trigonal silver fulminate (AgNCO) (R-3): theory against experiment

Lattice constant c
- calculated, r2SCAN+D3(BJ): 5.652 Å
- calculated, r2SCAN meta-GGA: 5.674 Å
- calculated, DFT (PBEsol): 5.676 Å
- expt.: 5.726 Å (trigonal, single crystal, X-ray diffraction)
- expt.: 5.713 Å (diffraction)

Lattice constant a
- calculated, r2SCAN+D3(BJ): 15.32 Å
- calculated, r2SCAN meta-GGA: 15.57 Å
- calculated, DFT (PBEsol): 15.64 Å
- expt.: 15.427 Å (trigonal, single crystal, X-ray diffraction)
- expt.: 15.39 Å (diffraction)

Volume
- calculated, vdW-DF3-opt1: 15.98 Å³/atom
- calculated, PBE0: 17.86 Å³/atom
- calculated, the RPA on the volume (on r2SCAN's orbitals): 16.38 Å³/atom
- calculated, r2SCAN+D3(BJ): 15.95 Å³/atom
- calculated, r2SCAN+rVV10: 15.87 Å³/atom
- calculated, rev-vdW-DF2: 16.49 Å³/atom
- calculated, PET-OMat-S+D3(BJ) (machine-learned potential): 16.76 Å³/atom
- calculated, DFT (PBEsol): 16.7 Å³/atom
- calculated, AM05: 17.41 Å³/atom
- calculated, r2SCAN meta-GGA: 16.54 Å³/atom
- calculated, r2SCAN+D3(BJ)-ATM: 16.19 Å³/atom
- calculated, PET-MAD-S 1.6 (machine-learned potential): 16.67 Å³/atom
- calculated, HSE06 hybrid DFT: 17.98 Å³/atom
- expt.: 16.27 Å³/atom (diffraction)